crystal  symmetry  system  experimental value  theory  result
Ti3NiSi4  Pm  -1.5% biaxial strain in the (100) plane  -  PBEsol  lattice constant a 4.987 Å; lattice constant b 3.815 Å; lattice constant c 5.810 Å; density 4.851 g/cm³; mean distance to the nearest neighbour 2.419 Å; shortest distance from Si to its first shell of neighbours 2.259 Å
CdCaO2  P4/mmm, no. 123  +1.2% biaxial strain in the (001) plane  -  PBE  lattice constant a 3.439 Å; lattice constant c 4.752 Å; density 5.451 g/cm³; mean distance to the nearest neighbour 2.376 Å; shortest distance from O to its first shell of neighbours 2.376 Å; longest distance from O to its first shell of neighbours 2.432 Å
InYGeSiO7  P1, no. 1  +2% biaxial strain in the (001) plane  -  PBE  lattice constant a 4.962 Å; lattice constant b 5.732 Å; lattice constant c 5.607 Å; density 4.606 g/cm³; mean distance to the nearest neighbour 1.797 Å; shortest distance from Ge to its first shell of neighbours 1.762 Å
SnZrS4  P2/m, no. 10  -  -  PBE+D3(BJ)  lattice constant a 5.745 Å; lattice constant b 3.640 Å; lattice constant c 6.402 Å; density 4.197 g/cm³; mean distance to the nearest neighbour 2.556 Å; β of the conventional cell 91.97 °
CuLiS2  Pnnm, no. 58  -4.5% biaxial strain in the (010) plane  -  PBEsol  lattice constant a 5.580 Å; lattice constant b 6.828 Å; lattice constant c 3.207 Å; density 3.658 g/cm³; mean distance to the nearest neighbour 2.292 Å; shortest distance from S to its first shell of neighbours 2.202 Å
Mo2WS6  Cm, no. 8  -  -  PBE+D3(BJ)  lattice constant a 5.464 Å; lattice constant b 9.464 Å; lattice constant c 6.268 Å; density 6.083 g/cm³; mean distance to the nearest neighbour 2.401 Å; β of the conventional cell 106.9 °
SnGe5  Imm2, no. 44  +2.4% biaxial strain in the (100) plane  -  PBEsol  lattice constant a 4.068 Å; lattice constant b 12.65 Å; lattice constant c 5.974 Å; density 5.205 g/cm³; mean distance to the nearest neighbour 2.524 Å; shortest distance from Ge to its first shell of neighbours 2.503 Å
GeSb2Te4  I-4m2, no. 119  -  GeSb2Te4 (stable, layered, R-3m): density 6.467 g/cm³ (calculated from lattice parameters)  PBE  lattice constant a 6.116 Å; lattice constant c 12.12 Å; density 6.053 g/cm³; mean distance to the nearest neighbour 3.027 Å
WTiO5  Pm, no. 6  at 2.5 GPa  -  PBEsol  lattice constant a 6.097 Å; lattice constant b 3.696 Å; lattice constant c 7.264 Å; density 6.330 g/cm³; mean distance to the nearest neighbour 1.858 Å; shortest distance from W to its first shell of neighbours 1.777 Å
Al5Ta3  Pmmm, no. 47  -  -  PBE  lattice constant a 3.876 Å; lattice constant b 4.077 Å; lattice constant c 8.310 Å; density 8.569 g/cm³; mean distance to the nearest neighbour 2.775 Å; shortest distance from Ta to its first shell of neighbours 2.738 Å
Hf8N5  P-4m2, no. 115  +1.2% uniaxial strain along [001]  -  r²SCAN  lattice constant a 4.473 Å; lattice constant c 9.248 Å; density 13.44 g/cm³; mean distance to the nearest neighbour 2.216 Å; shortest distance from Hf to its first shell of neighbours 2.165 Å; longest distance from Hf to its first shell of neighbours 2.375 Å
Ga2CS  R3m, no. 160  +2% uniaxial strain along [0001]  -  PBEsol  lattice constant a 3.496 Å; lattice constant c 18.72 Å; density 4.614 g/cm³; mean distance to the nearest neighbour 2.092 Å; shortest distance from C to its first shell of neighbours 1.983 Å; longest distance from C to its first shell of neighbours 2.049 Å
V2MnCoO7  C2, no. 5  +3% uniaxial strain along [010]  -  PBEsol  lattice constant a 6.180 Å; lattice constant b 8.708 Å; lattice constant c 4.959 Å; density 4.175 g/cm³; mean distance to the nearest neighbour 1.784 Å; shortest distance from O to its first shell of neighbours 1.696 Å
TaPdGe  P4/nmm  -  -  PBE  lattice constant a 3.900 Å; lattice constant c 6.791 Å; density 11.57 g/cm³; mean distance to the nearest neighbour 2.639 Å
Ta2O5  Cmmm, no. 65  at 5 GPa  Ta2O5 (α (tetragonal)) at ambient pressure: density 8.37 g/cm³ (296 K)  PBEsol  lattice constant a 3.817 Å; lattice constant b 12.92 Å; lattice constant c 3.843 Å; density 7.744 g/cm³; mean distance to the nearest neighbour 1.923 Å; shortest distance from O to its first shell of neighbours 1.890 Å
TiN  -  -  a = 4.246 Å (298 K, powder XRD), density 5.44 g/cm³ (NaCl type)  PBE  lattice constant a 4.247 Å; density 5.364 g/cm³; mean distance to the nearest neighbour 2.124 Å
ordered BaZr0.5Ti0.5O3  Fm-3m, no. 225  -  -  PBEsol  lattice constant a 8.166 Å; density 6.217 g/cm³; mean distance to the nearest neighbour 2.176 Å
Mn4WVCr2  R-3m, no. 166  +1.5% biaxial strain in the (0001) plane  -  PBEsol  lattice constant a 4.081 Å; lattice constant c 19.48 Å; density 9.906 g/cm³; mean distance to the nearest neighbour 2.384 Å; shortest distance from V to its first shell of neighbours 2.393 Å; longest distance from V to its first shell of neighbours 2.478 Å
zinc-blende MnTe  -  at 3 GPa  MnTe (hexagonal, P63/mmc) at ambient pressure: density 6.2 g/cm³; MnTe (α, zinc blende, F-43m) at ambient pressure: a = 6.338 Å (298 K)  PBE  lattice constant a 6.237 Å; density 4.997 g/cm³; mean distance to the nearest neighbour 2.701 Å; shortest distance from Mn to another atom 2.701 Å
GeSiCSn  Pmm2, no. 25  -  -  PBE  lattice constant a 3.269 Å; lattice constant b 4.008 Å; lattice constant c 5.637 Å; density 5.203 g/cm³; mean distance to the nearest neighbour 2.135 Å
SnTaSr2O6  P4/mmm, no. 123  -  -  PBE  lattice constant a 4.135 Å; lattice constant c 8.358 Å; density 6.634 g/cm³; mean distance to the nearest neighbour 2.201 Å; shortest distance from Ta to its first shell of neighbours 1.963 Å; longest distance from Ta to its first shell of neighbours 2.067 Å
VMn4RbO7  Cmc21, no. 36  -  -  PBE+U  lattice constant a 6.317 Å; lattice constant b 10.84 Å; lattice constant c 10.13 Å
LiLaMo2O8  I-4  at 8 GPa  -  PBEsol  lattice constant a 5.137 Å; lattice constant c 10.84 Å; density 5.409 g/cm³; mean distance to the nearest neighbour 1.871 Å; shortest distance from O to its first shell of neighbours 1.772 Å; longest distance from O to its first shell of neighbours 1.780 Å
RhRu  R-3m, no. 166  -  -  r²SCAN  lattice constant a 2.675 Å; lattice constant c 13.22 Å; density 12.40 g/cm³; mean distance to the nearest neighbour 2.675 Å; shortest distance from Ru to its first shell of neighbours 2.675 Å; longest distance from Ru to its first shell of neighbours 2.691 Å